[GGA-PBEsol] hafnium germanate (HfGeO4) [#65]: calculated minimum direct band gap = 1.438 eV
[SevenNet-l3i5+D3(BJ) (machine-learned potential)] AsAlO3 [#160], pressurized to 1.5 GPa: mean atomic volume = 11.1 Å3/atom
[r²SCAN] K2ZrWO6 [#123], pressurized to 3 GPa: volume change = -1.714 %
[GGA-PBEsol] LiLu4AlSe8 [#216], (110) in-plane biaxial strain of -2.4%: calculated density = 6.590 g cm⁻³, average nearest-neighbor distance = 2.518 Å, distance from lutetium to the closest atom in its first coordination shell = 2.689 Å, longest Lu–X distance (X = first-shell neighbor) = 2.839 Å, strain perpendicular to the (110) plane = 2.476 %
[PBE0@PBE] 4H-zinc selenide [#186], (0001) in-plane biaxial strain of +3.6%: calculated minimum direct band gap = 2.757 eV [measured: unstrained ZnSe (F-43m): band gap 2.7 eV (bulk)]
[GGA-PBE] TaMo3N4 [P-3m1]: mean atomic volume = 10.3 Å3/atom
[GGA-PBE] Mg2ZnO3 [#164]: calculated band gap Eg = 2.89 eV
[SevenNet-0+D3(BJ) (machine-learned potential)] In2GaAlN4 [#82], (001) in-plane biaxial strain of -1.5%: energy relative to the unstrained structure = 3.415 meV/atom, average of the two in-plane principal stresses (tension taken as positive) = -2.832 GPa
[PET-OMat-S (machine-learned potential)] FeNiSi4 [#123]: lowest optical phonon frequency at Γ (imaginary shown as negative) = 145.7 1/cm
[revPBE] lutetium chloride (LuCl3), two-dimensional crystal: electron affinity χ = 2.67 eV
[GGA-PBEsol] Na2YTe2F [#65]: calculated density = 4.068 g cm⁻³, average nearest-neighbor distance = 2.708 Å, cell parameter a = 8.279 Å, lattice parameter b = 9.056 Å, cell length c = 4.455 Å, avg. NN distance at the Te site (6 neighbors) = 3.084 Å
[GGA-PBEsol] V2Ag4GaSi [#166], in the Mn2Ag4GaSi lattice: average DOS within approximately ±0.2 eV of the Fermi level = 0.953 states/eV per atom, degree of spin polarisation around EF = 65.89 %, largest local magnetic moment (spin contribution) = 2.186 μB
[SevenNet-0 (machine-learned potential)] Ag2TaNbO6 [#148]: formation enthalpy = -1.91 eV atom⁻¹
[PW91] simple cubic silicon, (111) in-plane biaxial strain of +2%: average DOS within approximately ±0.2 eV of the Fermi level = 0.446 states/eV per atom, mean Fermi velocity ⟨vF⟩ = 12.52 10⁵ m/s
[r²SCAN] ThAu [#63], (001) in-plane biaxial strain of +1%: cell parameter a = 3.906 Å, lattice parameter b = 11.89 Å, cell length c = 4.528 Å, calculated density = 13.55 g cm⁻³, average nearest-neighbor distance = 3.010 Å, distance from gold to the closest atom in its first coordination shell = 2.914 Å
[PET-OMat-S (machine-learned potential)] Tl2Te5 [#87]: lowest optical phonon frequency at Γ (imaginary shown as negative) = 20.04 1/cm
[r²SCAN] Ba2BiNbO6 [#123], pressurized to 16 GPa (remark: doubtful): average DOS within approximately ±0.2 eV of the Fermi level = 0.133 states/eV per atom
[GGA-PBEsol] BaPbS2 [#166]: calculated density = 5.920 g cm⁻³, average nearest-neighbor distance = 3.038 Å, cell parameter a = 4.335 Å, cell length c = 21.13 Å, avg. NN distance at the Ba site (6 neighbors) = 3.106 Å
[LDA] ordered PbS0.5Se0.5 [#25], pressurized to 1.5 GPa (remark: doubtful: it includes the strain energy of another functional's geometry): enthalpy with the P4/nmm phase taken as zero = 3.19 meV/atom
[MACE-MPA-0 (machine-learned potential)] nickel diarsenide (NiAs2) [#225]: lowest optical phonon frequency at Γ (imaginary shown as negative) = 129.9 1/cm
[GGA-PBEsol] K2TeO3 [P-3]: mean atomic volume = 19.9 Å3/atom [measured: volume 20.11 Å³/atom (diffraction)]
[GGA-PBEsol] CaMgTe2 [#156], (0001) in-plane biaxial strain of +2.4% (remark: without LO-TO splitting): highest-frequency Γ mode without LO–TO splitting = 234 1/cm
[GGA-PBEsol] titanium dioxide (TiO2) [#180]: calculated minimum direct band gap = 3.249 eV [measured: TiO2 (anatase, I41/amd): smallest direct gap 3.5 eV]
[GGA-PBEsol] Y2ScGaN4 [#10]: lowest optical phonon frequency at Γ (imaginary shown as negative) = -75.18 1/cm